Computed values

According to DFT (PBEsol), tetragonal ordered PbSe<sub>0.5</sub>S<sub>0.5</sub> (space group P4/mmm) (biaxially strained by -1.5% in the (001) plane) has an energy relative to the unstrained cell of 6.273 meV/atom and a mean in-plane stress, positive in tension of -2.530 GPa. At the PBEsol+D3(BJ) level, tetragonal LaCuAuGa<sub>2</sub> (space group I-4m2) shows a formation energy of -0.55 eV per atom. According to MS-PBEl, monoclinic SrMgNiPdSi<sub>2</sub> (space group P2<sub>1</sub>/m) (remark: doubtful: it includes the strain energy of another functional's geometry) has a formation energy of -0.53 eV per atom. According to DFT (PBEsol), AgAlSnSe4 (space group I-4) has a volume of 26.2 Å³ per atom. According to mBEEF, rhombohedral Mg<sub>4</sub>Ge<sub>3</sub>Se<sub>5</sub>Te<sub>2</sub> (space group R3m) ((0001) plane strained biaxially by -3%, remaining dimensions unchanged) has a computed smallest direct gap of 1.270 eV. According to EAM (force field), orthorhombic Fe<sub>2</sub>Co<sub>5</sub> (space group Immm) has a bulk modulus of 161 GPa. At the HSE06 hybrid DFT level, tetragonal AuAlSiSe<sub>4</sub> (space group I-4) shows an elastic Debye temperature of 233.9 K. At the rSCAN level, Ta2MoFe (space group Fm-3m) shows a volume of 15.3 Å³ per atom. According to HSE06 hybrid DFT, LaRu12 (space group I4/mmm) has a density of states within about 0.4 eV of the Fermi level of 0.924 states/eV per atom. At the OFR2 level, trigonal U<sub>2</sub>SbN<sub>2</sub> (space group P-3m1) shows a volume of 18.4 Å³ per atom. Experimentally, U2SbN2 (I4/mmm) has a volume of 18.67 Å³/atom (diffraction). At the M05-2X level, SrGeF6 (space group R-3) shows a computed smallest direct gap of 12.93 eV. According to HSE03, tetragonal Co<sub>3</sub>Ni<sub>2</sub> (space group P4/mmm) (biaxially strained by +1.5% in the (110) plane) has a density of states within about 0.2 eV of the Fermi level of 0.462 states/eV per atom, a spin polarisation near the Fermi level of -53.78 % and a largest spin moment on one atom of 2.128 μB.